ThSeS (space group P21/m) | HSE06 hybrid DFT | computed smallest direct gap 1.20 eV
S<sub>4</sub>Tl<sub>5</sub>Y (space group R3m) | r²SCAN+rVV10 | volume 28.3 Å³ per atom
LaGdF6 (space group P-6m2) | r2SCAN meta-GGA | volume 12.9 Å³ per atom
Sr2Cu2O5 (space group P4/mmm) | DFT (PBEsol) | total magnetic moment per atom 0.06 Bohr magnetons per atom
BaMgO<sub>4</sub>Ti (space group Cc) | DFT (PBE) | formation energy from the elements -2.95 eV atom⁻¹
TlAlTi3O8 (space group R-3m) | r²SCAN+rVV10 | mass per unit volume 4.23 g/cc | signed distance to the hull of all other phases (positive above) 144 meV/atom | cohesive energy 6.30 eV atom⁻¹
Ca3Pb3Ir2O12 (space group P1) | r2SCAN meta-GGA | total magnetic moment per atom 0.00 Bohr magnetons per atom
FKO<sub>4</sub>Sr<sub>4</sub> (space group I4/m) | HSEsol | computed band gap E<sub>g</sub> 5.05 eV
BrCl<sub>8</sub>P (space group Cm) | r²SCAN+rVV10 | formation energy from the elements -0.51 eV atom⁻¹
CaCuP (space group P6<sub>3</sub>/mmc) | r²SCAN with spin-orbit coupling | spin splitting at the top of the valence band with the r2SCAN meta-GGA 0.000 meV | Rashba parameter at the VBM (r2SCAN) 0.00 eV Å | r2SCAN spin splitting at the conduction band minimum 0.000 meV | r2SCAN Rashba coefficient α<sub>R</sub> at the CBM 0.00 eV Å | r2SCAN VBM valley splitting 0.000 meV
Ga<sub>3</sub>LaRu<sub>2</sub> (space group P6/mmm) | DFT (PBE) | volume 18.2 Å³ per atom
GdLuO<sub>4</sub>Yb (space group Pmc2<sub>1</sub>) | r2SCAN meta-GGA | formation energy from the elements -3.59 eV atom⁻¹
KPb<sub>3</sub>Se<sub>4</sub> (space group Pm-3m) | r2SCAN meta-GGA | volume 29.1 Å³ per atom
Li<sub>3</sub>MnRb<sub>2</sub>S<sub>4</sub> (space group Ibam) | r2SCAN meta-GGA | volume 22.4 Å³ per atom
I<sub>3</sub>PbRb (space group Pnma) | DFT (PBE) | computed smallest direct gap 2.50 eV
F<sub>6</sub>NaSb (space group R-3) | an optimally tuned hybrid with spin-orbit coupling | computed band gap E<sub>g</sub> 12.09 eV
Ag<sub>2</sub>C<sub>4</sub>HgN<sub>4</sub> (space group P1) | r²SCAN+rVV10 | volume 16.9 Å³ per atom
CaGdReO6 (space group C222) | r2SCAN meta-GGA | largest local moment 6.82 Bohr magnetons | J<sub>s</sub> 0.00 T | ferromagnetic stabilization energy relative to the lowest competing magnetic order -4 meV per magnetic atom
ClNa | DFT-LDA | formation energy from the elements -1.98 eV atom⁻¹ [measured: formation enthalpy -411 kJ/mol (298 K, bomb calorimetry)]
CaCl<sub>6</sub>Cs<sub>2</sub>Pd (space group I4/mmm) | DFT (PBE) | volume 32.3 Å³ per atom
O<sub>3</sub>Sb<sub>2</sub> (space group Iba2) | HSE06 hybrid DFT | computed band gap E<sub>g</sub> 3.08 eV [measured: O3Sb2 (Fd-3m): optical gap 4.0 eV (roughly, for indirect transitions, at an unstated temperature, by optical measurements)]
Ni3Si (space group Pm-3m) | r2SCAN meta-GGA | G-modulus 117 GPa | Young modulus 303 GPa [measured: Young's modulus 139.3 GPa]
As<sub>4</sub>Ga<sub>4</sub>Sr (space group P-3m1) | DFT (PBE) | mass per unit volume 4.99 g/cc | signed distance to the hull of all other phases (positive above) 30 meV/atom | cohesive energy 3.15 eV atom⁻¹ | density of states at the Fermi energy 0.003 per eV per atom
GeK<sub>2</sub>Lu<sub>2</sub>Se<sub>5</sub> (space group R3m) | r²SCAN+rVV10 | volume 26.6 Å³ per atom